Simulation summary

Q: What does PBEsol give for Sr2LiAl7 (space group #115) (remark: without LO-TO splitting)?
A: The ω_max(Γ) is 387 1/cm.

Task: estimate the Stillinger-Weber (force field) result for ordered HgS0.5Te0.5 (space group #160) (remark: without LO-TO splitting).
Answer: ω_max(Γ) 329 1/cm

In experiments on unstrained K2GeF6 (P-3m1), the highest zone-centre phonon is 630 cm⁻¹ (powder, Raman).
Task: estimate the PBEsol result for trigonal K2GeF6 (+2.4% biaxial (0001) strain at constant perpendicular cell length) (remark: without LO-TO splitting).
Answer: ω_max(Γ) 574 1/cm

Task: estimate the HSE06 result for C4H12I4N2 (space group P-1) (remark: without LO-TO splitting).
Answer: ω_max(Γ) 3227 1/cm

Q: What does PBEsol give for RhAu4 (space group #71) (remark: without LO-TO splitting)?
A: The ω_max(Γ) is 175 1/cm.

Task: estimate the SevenNet-l3i5 (machine-learned potential) result for Ru6CoAu (space group #200) (remark: without LO-TO splitting).
Answer: ω_max(Γ) 238 1/cm

Q: What does PBEsol give for Ti3Nb3Ir2 (space group #25) (remark: without LO-TO splitting)?
A: The ω_max(Γ) is 332 1/cm.

Q: What does HSE12s give for AgTl5 (space group I4/mcm) (remark: without LO-TO splitting)?
A: The ω_max(Γ) is 93 1/cm.

Q: What does HISS give for Sr2AsF (space group #166) (remark: without LO-TO splitting)?
A: The ω_max(Γ) is 195 1/cm.

Task: estimate the HSE06 result for TiNiSi3 (space group #65) (remark: without LO-TO splitting).
Answer: ω_max(Γ) 547 1/cm

Task: estimate the PET-MAD-S 1.6 (machine-learned potential) result for Ca3Mg6BiSb2As3 (space group #157) (remark: without LO-TO splitting).
Answer: ω_max(Γ) 286 1/cm

In experiments on unstrained La2O3 (P-3m1), the highest zone-centre phonon is 408 cm⁻¹ (single crystal, Raman spectroscopy).
Q: What does PBEsol give for hexagonal La2O3 (-1% equibiaxial strain in (11-20)) (remark: without LO-TO splitting)?
A: The ω_max(Γ) is 443 1/cm.

Q: What does PET-MAD-S 1.6 (machine-learned potential) give for W8Pt (space group #139) (remark: without LO-TO splitting)?
A: The ω_max(Γ) is 206 1/cm.

Task: estimate the SevenNet-0 (machine-learned potential) result for PdPtNi2Ge2 (space group #99) (remark: without LO-TO splitting).
Answer: ω_max(Γ) 268 1/cm

Q: What does MACE-MPA-0 (machine-learned potential) give for Mg2CuAlTe4 (space group #121) (remark: without LO-TO splitting)?
A: The ω_max(Γ) is 276 1/cm.

Q: What does SevenNet-l3i5 (machine-learned potential) give for AuAg4 (space group #87) (remark: without LO-TO splitting)?
A: The ω_max(Γ) is 137 1/cm.